Calculated properties

We ran EV93 on trigonal Ga₂PAs (P-3m1) and found that its D(E) averaged from about 0.4 eV below to about 0.4 eV above EF is 0.357 states/eV per atom.

We ran PBEsol on tetragonal HfFe₄Al₈ (I4/mmm) (under an applied pressure of 7.5 GPa) and found that its D(E) averaged from about 0.4 eV below to about 0.4 eV above EF is 0.524 states/eV per atom, its spin polarization near the Fermi level is -11.33 %, its largest atomic spin magnetic moment is 1.168 Bohr magnetons, its magneto-crystalline anisotropy energy per atom (positive values indicate an easy axis) is -0.113 meV/atom, its Ku is -1.385 MJ/m³ and its local orbital moment on the most magnetic species is 0.026 Bohr magnetons.

When monoclinic Ti₂AsPSe₈ (C2/m) (-3.6% equibiaxial strain in (001)) is calculated with HSE06+D3(BJ), the D(E) averaged from about 0.4 eV below to about 0.4 eV above EF is 0.231 states/eV per atom.

We ran WC on trigonal NiSb₄Te₇ (P-3m1) (under an applied pressure of 2 GPa) (remark: doubtful: the average over energy may be far from the value at the Fermi level itself, and can even change the other way) and found that its D(E) averaged from about 0.4 eV below to about 0.4 eV above EF is 0.463 states/eV per atom.

We ran rVV10 on URh2Pb2 (I4/mmm) and found that its D(E) averaged from about 0.4 eV below to about 0.4 eV above EF is 1.257 states/eV per atom and its largest atomic spin magnetic moment is 2.791 Bohr magnetons.

When cubic LaCu₃O₄ (Pm-3n) (under an applied pressure of 12 GPa) is calculated with HSEsol+SOC, the D(E) averaged from about 0.4 eV below to about 0.4 eV above EF is 0.289 states/eV per atom.

We ran GAM on tetragonal Y₆Fe₄AgAu (I4/mmm) and found that its D(E) averaged from about 0.4 eV below to about 0.4 eV above EF is 1.526 states/eV per atom, its spin polarization near the Fermi level is -50.68 % and its largest atomic spin magnetic moment is 2.879 Bohr magnetons.

When trigonal Sn₆Ge₅C (P3m1) is calculated with HSE06, the D(E) averaged from about 0.4 eV below to about 0.4 eV above EF is 0.178 states/eV per atom.

We ran r2SCAN on Y₂Mo₂O₇ pyrochlore (under an applied pressure of 5 GPa) and found that its D(E) averaged from about 0.4 eV below to about 0.4 eV above EF is 0.217 states/eV per atom, its spin polarization near the Fermi level is 99.93 % and its largest atomic spin magnetic moment is 1.755 Bohr magnetons.

We ran HISS on NpSn3 (P4/mmm) and found that its D(E) averaged from about 0.4 eV below to about 0.4 eV above EF is 0.383 states/eV per atom and its largest atomic spin magnetic moment is 3.844 Bohr magnetons. Experimentally, NpSn3 (Pm-3m) has an ordered moment of 0.28 μB (for Np).

When orthorhombic Hf₂Ti₂Cd₂AlGa (Pmm2) (at the lattice parameters of Hf₂Ti₂In₂AlGa) is calculated with PBEsol, the D(E) averaged from about 0.4 eV below to about 0.4 eV above EF is 0.870 states/eV per atom.

We ran rev-vdW-DF2 on Si5Ge6C (Pm) (at 3 GPa) and found that its D(E) averaged from about 0.4 eV below to about 0.4 eV above EF is 0.075 states/eV per atom.

We ran HSE06+D3(BJ) on triclinic C₁₄H₈AuSb₆O₂ (P-1) (under an applied pressure of 3 GPa) and found that its D(E) averaged from about 0.4 eV below to about 0.4 eV above EF is 0.075 states/eV per atom.

We ran rev-vdW-DF2 on orthorhombic WSi₂ (Pnma) (-0.8% equibiaxial strain in (001)) and found that its D(E) averaged from about 0.4 eV below to about 0.4 eV above EF is 0.105 states/eV per atom.

We ran HSE06 on PdCu3Au3In5 (P3m1) and found that its D(E) averaged from about 0.4 eV below to about 0.4 eV above EF is 0.283 states/eV per atom.

When tetragonal AlNbCN (P4/mmm) is calculated with r2SCAN, the D(E) averaged from about 0.4 eV below to about 0.4 eV above EF is 0.244 states/eV per atom.

We ran AM05 on Sc9Al3SO2 (P-3m1) and found that its D(E) averaged from about 0.4 eV below to about 0.4 eV above EF is 0.695 states/eV per atom.

We ran LDA on monoclinic CoRu₅Sn₆ (C2/m) (-1.2% equibiaxial strain in (001)) and found that its D(E) averaged from about 0.4 eV below to about 0.4 eV above EF is 1.106 states/eV per atom, its spin polarization near the Fermi level is -16.67 % and its largest atomic spin magnetic moment is 0.952 Bohr magnetons.

We ran r²SCAN+SOC on tetragonal UFe₄Al₈ (I4/mmm) (remark: doubtful) and found that its D(E) averaged from about 0.4 eV below to about 0.4 eV above EF is 0.601 states/eV per atom, its largest atomic spin magnetic moment is 2.287 Bohr magnetons and its maximum absolute site-resolved orbital moment m_orb is 1.076 Bohr magnetons. Experiment gives it an ordered moment of 1.08 μB (single crystal, for Fe, 4.2 K, single-crystal neutron diffraction).

When Y12AlSn3 (P4/mmm) (on the lattice of La12AlSn3) is calculated with BEEF-vdW, the D(E) averaged from about 0.4 eV below to about 0.4 eV above EF is 1.481 states/eV per atom.

We ran r2SCAN on hexagonal SrIn₆Zn₄ (P-6m2) (remark: doubtful) and found that its D(E) averaged from about 0.4 eV below to about 0.4 eV above EF is 0.375 states/eV per atom.

We ran HSE06 on orthorhombic UAu₂ (Cmmm) and found that its D(E) averaged from about 0.4 eV below to about 0.4 eV above EF is 0.440 states/eV per atom and its largest atomic spin magnetic moment is 2.341 Bohr magnetons. In experiments on UAu2 (P6/mmm), the ordered moment is 1 μB (for U, 2 K, magnetometry and neutron diffraction).

We ran HSEsol on tetragonal Ba₂Mg₄Ni₂ZnCd (P4mm) (remark: doubtful) and found that its D(E) averaged from about 0.4 eV below to about 0.4 eV above EF is 0.514 states/eV per atom.

We ran r2SCAN on cubic CoNi₅S₈ (F-43m) (under uniaxial strain of +0.8% in the [110] direction) and found that its D(E) averaged from about 0.4 eV below to about 0.4 eV above EF is 0.547 states/eV per atom, its strain energy is 0.393 meV/atom and its applied uniaxial stress (σ > 0 for tension) is 1.184 GPa.